crystal, space group, system, measured, theory, remark, result
BaIn2O4, P21/m, -, "BaIn2O4 (monoclinic, P21/c): band gap = 2.8 eV (powder, diffuse reflectance)", DFT-PBEsol, -, calculated largest eigenvalue gap in the neighborhood of the Fermi level 2.217 eV; calculated HOMO-LUMO gap 2.217 eV
Au2AgIn, I-4m2, "(100) surface, 10.2 Å film", -, LDA (VWN), -, calculated energy band gap 0.00 eV
Sr2AgGe2, "C2/m, no. 12", -, -, r2SCAN+D3(BJ), -, cell volume per atom 26.1 Å³/atom
TiCr2, Fd-3m, "La substituting for Ti, 1 in 8", -, MS1, -, energy of substitution 3.68 eV
MgY3Ir2RhZn2, "Amm2, no. 38", "(0 1 0) facet, 18.5 Å film", -, DFT-PBEsol, -, vacuum work function 3.03 eV
HgZnCdSSe2, P1, -, -, DFT (LDA), doubtful: it includes the strain energy of another functional's geometry, HgZn2SSe2–HgCd2SSe2 mixing energy (Cm endmembers as reference) 0.667 meV per atom
ZrTi6Sn4, "R-3m, no. 166", "neutral tin monovacancy (V_Sn) (10-fold site), 33-atom cell", -, hybrid DFT (HSE06), -, DOS within ~0.4 eV of E_F 0.701 states/eV per atom
Pt3NiCuAl3, "R3, no. 146", "lithium on the nickel site (Li_Ni), 1 in 4", -, DFT (r2SCAN), -, energy of substitution -0.06 eV
LiPdH, P4/mmm, "(110) surface, 9.7 Å film", -, DFT-PBEsol, doubtful, vacuum work function 3.31 eV
Co2Al2Ge, "P-3m1, no. 164", "neutral cobalt interstitial (Co_i), 30-atom cell", -, DFT (r2SCAN), -, DOS within ~0.4 eV of E_F 0.487 states/eV per atom
Mn2CoAl, "P4mm, no. 99", "(1 1 0) facet, 8.0 Å film", -, DFT-PBEsol, doubtful: a reported test of magnetic order or of stability may not show what is said of it, net magnetic moment μ 0.35 μ_B/atom
VHf2TaC4, "R-3m, no. 166", "(11-20) facet, 7.9 Å film", -, DFT (LDA), doubtful: it includes the strain energy of another functional's geometry, surface formation energy 3.65 J/m2
CuO2Br, -, "thin (11-20)-oriented layer, about 9 Å thick (on the ordered crystal's own axes), with Ag for the outermost Cu", -, hybrid DFT (HSE06), -, calculated energy band gap 0.00 eV
Pt3Cu2, "P4/m, no. 83", "(1 1 0) facet, 17.2 Å film", -, BEEF-vdW, -, DOS within ~0.2 eV of E_F 0.936 states/eV per atom
BaIrRh2In4, R-3m, "(10-10) surface, 3.9 Å film", -, r2SCAN+SOC, doubtful: it includes the strain energy of another functional's geometry, surface formation energy 0.99 J/m2
Cd2SnGeP2As2, C2, -, -, DFT-PBEsol, -, cell volume per atom 24.9 Å³/atom